LDA (VWN) predicts that a (0001)-oriented rhombohedral Sb surface (11.1 Å film) (remark: doubtful) has an average DOS within approximately ±0.2 eV of the Fermi level of 0.078 states/eV per atom.
HSE06@PBE predicts that an atomically thin sheet of monoclinic AlB$_5$N$_6$ (Cm) (1 layer) has a calculated direct band gap of 4.691 eV.
PBEsol gives a sheet of α-SnSe (Pnma) (2 layers) an electron affinity χ of 3.6 eV. Experimentally, SnSe (orthorhombic (GeS-type, Pnma)) has an electron affinity of 4.03 eV ((100) face, photoemission plus optical absorption).
LDA gives SnI2 (R-3m) an elastic stiffness constant C$_{44}$ of 5.94 GPa and a ν$_{VRH}$ of 0.303.
r2SCAN gives cubic Mg$_2$AgZn (Fm-3m) a ΔE$_f$ of -0.1 eV per atom.
MACE-MPA-0 (machine-learned potential) gives Cu3Ni (Pm-3m) a cell volume per atom of 12 Å³ per atom.
r²SCAN+D3(BJ) predicts that W3MoS6Te2 (Pm) has a ΔE$_f$ of -0.8 eV per atom.
PBEsol gives the (11-20) surface of GaInAsSb (R3m) (8.6 Å film) an electron affinity χ of 3.9 eV.
LDA gives a (001)-oriented slab of SiO$_2$ (about 9 Å thick, with Se for the outermost O) a mean distance to the closest neighbouring atom of 1.674 Å, a geometric thickness (center to center of the outermost atoms) of 9.195 Å and a substituent–host NN distance in the slab of 2.074 Å.
optB88-vdW gives neutral V$_\text{Mo}$ in orthorhombic Ti$_2$MoSi$_6$ (C222) (36-atom cell) an average DOS within approximately ±0.4 eV of the Fermi level of 0.362 states/eV per atom.
PET-OMat-S (machine-learned potential) gives Li substituting for Zn (site 1 of 4) in MgZn2O3 (Cm) (1 in 12) a ΔE$_{sub}$ of 0.2 eV.
PBEsol predicts that Co$_\text{Cu}$ in hexagonal NiCu (P-6m2) (8.33% Co) has a unit cell dimension a of 2.471 Å, a unit-cell parameter c of 4.079 Å, an average distance from the dopant site to its 12 nearest neighbors of 2.468 Å and a ΔV/V (per-atom volumes) of -0.148 %.